Simulation summary

MS2 run on ordered HfSe1.5Te0.5 [P3m1], neutral Se antisite on the Te site (Se(Te)), pure-element reservoirs, 24-atom supercell (remark: doubtful: it includes the strain energy of another functional's geometry) finished: defect formation energy = -0.86 eV
PBE run on MgCuAl2 [Cmcm] finished: E_f = -0.19 eV atom⁻¹ [measured: formation enthalpy = -63.22 kJ/mol]